formula & space group & case & functional & remark & result & observed \\
\hline
ordered Mg$_{0.5}$Zn$_{0.5}$O & I4$_{1}$/amd, #141 & at 2.5 gigapascals & DFT-r2SCAN & - & mean lattice thermal conductivity at 300 K 18.64 W/(m K); lattice thermal conductivity across the c axis at 300 K 19.28 W/(m K); lattice thermal conductivity along the c axis at 300 K 17.36 W/(m K); mean lattice thermal conductivity at 300 K with a single isotope of each element 18.94 W/(m K) & - \\
ZnInAsSe & R3m, #160 & - & PBEsol+D3 & doubtful: the gap is so narrow that the bands may be inverted & mean electron effective mass 0.03 electron masses & - \\
Hf$_{2}$TiSi$_{6}$ & C222, #21 & - & rMS-RPBEl & - & formation energy -0.46 eV per atom & - \\
LaBrI$_{2}$ & Cmcm, #63 & (010)-plane biaxial strain: +3% & r2SCAN+D3(BJ) & - & volume 38.9 Å³ per atom & - \\
ScHf$_{4}$Cu & P4/mmm, #123 & - & PET-MAD-S 1.6 (machine-learned potential) & - & formation energy -0.02 eV per atom & - \\
TeAsF & P3m1, #156 & - & HSE06+D3 & - & density 5.745 g/cm³; mean distance to the nearest neighbour 2.506 Å; lattice constant a 3.770 Å; lattice constant c 5.200 Å; mean distance from the F site to its 3 nearest neighbours 2.410 Å & - \\
alpha-SrSi$_{2}$ & - & - & DFT-r2SCAN & - & longitudinal speed of sound in a polycrystal 5.695 km/s; transverse speed of sound in a polycrystal 3.216 km/s; elastic Debye temperature 372.8 K & Debye temperature = 380 K (polycrystal, from elastic constants, quoted from Hashimoto et al.) \\
Au2AgIn & I-4m2 & - & DFT-r2SCAN & - & resistivity at 300 K 9.4 μΩ cm & - \\
Ba2AgCu & R3m & - & DFT-PBEsol & - & elastic Debye temperature 127.7 K & - \\
Ag$_{2}$CuSn & P4/mmm, #123 & constrained to the Pd$_{2}$CuSn lattice & HISS+SOC & - & computed band gap 0.00 eV & - \\
Nb$_{6}$IrAl & Pm$\bar{3}$, #200 & - & AM05 & - & volume 16.9 Å³ per atom & - \\
Y3AuAl3Ge2 & P-62m & - & HSE03 & - & computed band gap 0.00 eV & - \\
Sc$_{2}$Co$_{2}$MnFeGe$_{4}$ & C222, #21 & - & PBEsol+SOC & not the ground state; doubtful: the result may owe much to the strain of another method's geometry & density of states within about 0.4 eV of the Fermi level 0.925 states/eV per atom; largest spin moment on one atom 2.620 μB & - \\
Ba4SeTe3 & Cmmm & - & DFT (LDA) & doubtful: it includes the strain energy of another functional's geometry & formation energy -1.84 eV per atom & - \\
Zn$_{3}$Al & Cmmm, #65 & - & vdW-DF-cx & without LO-TO splitting & highest zone-center phonon frequency 273 cm⁻¹ & - \\
Cu$_{2}$Al$_{5}$ & C2/m, #12 & - & HISS & - & density of states within about 0.2 eV of the Fermi level 0.272 states/eV per atom & - \\
Mn3Si & Pm-3m & on the lattice of Mn3Ge & AM05 & - & density of states within about 0.2 eV of the Fermi level 1.210 states/eV per atom; mean Fermi velocity 1.431 10⁵ m/s; spin polarisation near the Fermi level -47.87 %; largest spin moment on one atom 2.388 μB & unstrained Mn3Si (Heusler type, Fm-3m): ordered moment = 2 μB (for Mn, Mn I site, approximate) \\
HfTi$_{2}$Zn$_{3}$ & P4/mmm, #123 & - & vdW-DF3-opt2 & without LO-TO splitting & highest zone-center phonon frequency 245 cm⁻¹ & - \\
NbNi$_{5}$ & P$\bar{6}$2m, #189 & - & OFR2 & - & density of states within about 0.2 eV of the Fermi level 0.844 states/eV per atom & - \\
LaAuPb & P6$_{3}$mc, #186 & - & DFT-HSE06 & - & formation energy -0.84 eV per atom & - \\
Fe$_{4}$Pd$_{5}$ & I4/mmm, #139 & - & EAM (force field) & - & volume 13.4 Å³ per atom & - \\
TaV$_{2}$Ru & F$\bar{4}$3m, #216 & - & DFT (LDA) & - & formation energy -0.25 eV per atom & - \\
SrAgPO4 & Cmcm & - & r2SCAN+D4 & - & static dielectric constant 10.3 & - \\
Mg2HfZrN4 & P2/m & +3.6% biaxial strain in the (010) plane, other dimensions held & DFT-r2SCAN & - & mean distance to the nearest neighbour 2.259 Å; shortest distance from Zr to its first shell of neighbours 2.241 Å; longest distance from Zr to its first shell of neighbours 2.275 Å & - \\
CdTlF$_{6}$ & P$\bar{1}$, #2 & - & rVV10 & doubtful: it relaxed to a cell whose proportions differ from the given one's by over 8%; without LO-TO splitting & highest zone-center phonon frequency 425 cm⁻¹ & - \\
Hf$_{2}$AlSi$_{2}$ & Immm, #71 & (010)-plane biaxial strain: +1.6% & DFT-r2SCAN & - & lattice constant a 3.907 Å; lattice constant b 5.473 Å; lattice constant c 7.879 Å; density 8.677 g/cm³; mean distance to the nearest neighbour 2.560 Å; shortest distance from Hf to its first shell of neighbours 2.785 Å & - \\
FeNiZn$_{2}$ & P4/mmm, #123 & - & DFT-PBEsol & - & bulk modulus 163 GPa & - \\
Pb$_{4}$AsSbBr$_{2}$ & P2/m, #10 & - & DFT-PBEsol & - & volume 31.1 Å³ per atom & - \\
Na$_{3}$Sr$_{3}$Zn$_{3}$Bi$_{2}$As & Imm2, #44 & - & optPBE-vdW & doubtful: it includes the strain energy of another functional's geometry & energy of mixing from NaSrZnBi and NaSrZnAs in the F-43m structure -3.394 meV/atom & - \\
Ca2CoO3 & Immm & - & PBEsol+SOC & - & net magnetic moment 0.23 μB per atom & - \\
HgSnSe & Cmme, #67 & at 1.5 gigapascals & DFT-PBEsol & without LO-TO splitting & highest zone-center phonon frequency 137 cm⁻¹ & - \\
TiMo$_{2}$Se$_{6}$ & P3m1, #156 & - & rVV10 & without LO-TO splitting & highest zone-center phonon frequency 319 cm⁻¹ & - \\